How well do first-principles methods describe Na3CuSnSe4 (P21/c)?

Volume
- calculated, r²SCAN+rVV10: 24.69 Å³/atom
- lab: 25.19 Å³/atom (293 K, diffraction)